First-principles data

Crystal & Symmetry & Case & Theory & Remark & Result & measured \\
\hline
KAlSe$_2$ & No. 140 & - & PET-OMAD-S (machine-learned potential) & - & lowest optical phonon at the zone centre (negative if imaginary) 80.85 cm⁻¹; mean lattice thermal conductivity at 300 K 2.610 W/(m K); lattice thermal conductivity across the c axis at 300 K 1.105 W/(m K); lattice thermal conductivity along the c axis at 300 K 5.620 W/(m K); mean lattice thermal conductivity at 300 K with a single isotope of each element 2.662 W/(m K) & - \\
MgSe & No. 160 & - & r2SCAN & - & bulk modulus 50 GPa & MgSe (Fm-3m): bulk modulus 62.8 GPa (powder, energy-dispersive X-ray diffraction under pressure) \\
TaVWRu & P4mm & - & MS0 & - & density of states within about 0.2 eV of the Fermi level 0.385 states/eV per atom; mean Fermi velocity 3.699 10⁵ m/s & - \\
In$_5$PAs$_4$ & No. 119 & - & rev-vdW-DF2 & - & volume 29.0 Å³/atom & - \\
wurtzite BeO & P63mc & -1% uniaxial strain along [1-100] & SG4 & - & static permittivity 7.0 & unstrained BeO (wurtzite, P63mc): static permittivity 6.5 (293 K, at 1 MHz) \\
ZrMo$_2$S$_8$ & No. 12 & - & rVV10 & - & density of states within about 0.4 eV of the Fermi level 0.234 states/eV per atom; shear modulus (Hill average) 19.25 GPa; Young's modulus (Hill average) 48.20 GPa; Poisson's ratio (Hill average) 0.252 & - \\
Ti$_2$Ru$_3$Sn & No. 164 & - & r2SCAN-L & doubtful: it includes the strain energy of another functional's geometry & energy of formation -0.65 eV/atom & - \\
CoPd$_3$ & No. 139 & - & r2SCAN & - & density 11.05 g/cm³; mean distance to the nearest neighbour 2.704 Å; lattice constant a 3.825 Å; lattice constant c 7.767 Å; mean distance from the Pd site to its 12 nearest neighbours 2.718 Å & - \\
SrHOBr & No. 186 & - & MS2 & - & mean electron mass 0.37 m_e & - \\
TlCdRhCl6 & P312 & -0.5% biaxial strain in the (10-10) plane & HISS+SOC & - & volume 28.6 Å³/atom & - \\
MgPtZnIn & F-43m & - & HSE06 & - & density of states within about 0.2 eV of the Fermi level 0.231 states/eV per atom; mean Fermi velocity 13.61 10⁵ m/s & - \\
In3Al2Sb2As3 & R3m & +2% uniaxial strain along [1-100] & r2SCAN+D3(BJ)-ATM & - & energy relative to the unstrained cell 2.712 meV/atom; uniaxial stress, positive in tension 1.558 GPa & - \\